Computed values

PBE run on AlH3 [R-3c], (11-20) surface, 6.7 Å film finished: computed smallest valence-to-conduction band gap at the same k-point = 2.581 eV [experiment: bulk AlH3 (R-3c): optical gap = 3.72 eV (powder, UV-vis diffuse reflectance absorption edge)]